First-principles data

We ran derived from diffusion Monte Carlo on cohesion (with LDA's fixed nodes, against r2SCAN+rVV10) on 3C-SiC (F4̄3m) and found that its decrease in cohesive energy E_coh with diffusion Monte Carlo (DMC) is 0.14 eV per atom. We ran PBEsol on CsTlTa2O6 (P4mm) and found that its net magnetic moment μ is 0.00 μB per atom. When tetragonal hafnium niobium telluride (HfNbTe) (P4/nmm) is calculated with r2SCAN+rVV10, the average volume per atom is 23.1 Å3/atom. We ran DD-r2SCANH with spin-orbit coupling on Ba2ZnWO6 (Fm-3m) and found that its DD-r2SCANH minimum direct gap minus fundamental gap is 0.09 eV. When orthorhombic CsB₃O₅ (P2₁2₁2₁) is calculated with r2SCAN+rVV10, the rigidity modulus is 18 GPa and the Young's modulus is 45 GPa. When rhombohedral gadolinium bismuth bromide (GdBiBr₆) (R3) is calculated with r2SCAN+rVV10 (remark: the magnetic order is undecided), the highest magnetic moment on any atom is 6.97 Bohr magnetons, the μ_0M_s is 0.29 T and the magnetic energy difference ΔE = E_other − EFM (lowest-energy other order) is 0.0 meV per magnetic atom. We ran r²SCAN on hexagonal cesium silver hydride (CsAg₂H₃) (P6/mmm) and found that its calculated direct band gap is 0.99 eV. We ran G0W0@r2SCAN, before the exciton on monoclinic strontium oxide (SrO) (Cm) and found that its calculated G0W0 band gap without excitonic effects is 2.53 eV. When MnNi (C2/m) is calculated with r2SCAN+rVV10, the net magnetic moment μ is 0.00 μB per atom. We ran HSEsol on tetragonal Na₂ZnSiTe₄ (I4̄) and found that its calculated direct band gap is 2.62 eV, its calculated energy gap including spin-orbit interaction is 2.23 eV, its calculated density is 4.22 g cm⁻³ and its E_hull (compound itself excluded from the hull) is 36 meV/atom. When triclinic chromium titanium oxide (CrTiO₃) (P1̄) is calculated with r2SCAN+U, the net magnetic moment μ is 0.00 μB per atom. We ran r2SCAN+rVV10 on monoclinic rubidium gold sulfide (RbAuS) (C2/c) and found that its incompressibility is 12 GPa. We ran r²SCAN on PbFCl-type PrOCl (P4/nmm) and found that its average volume per atom is 19.1 Å3/atom. Measurements on it find a volume of 18.63 Å³/atom (diffraction). When tetragonal GeI₂ (P4₁2₁2) is calculated with r²SCAN, the calculated Eg is 1.40 eV. Measurements on GeI2 (P-3m1) find a band gap of 2.59 eV (optical measurement). We ran r²SCAN on CaNp2O6 (C2/c) (remark: the magnetic order is undecided) and found that its net magnetic moment μ is 0.44 μB per atom. When monoclinic lithium magnesium zirconium oxide (Li₂MgZrO₄) (P2/c) is calculated with HSE06, the calculated direct band gap is 6.24 eV.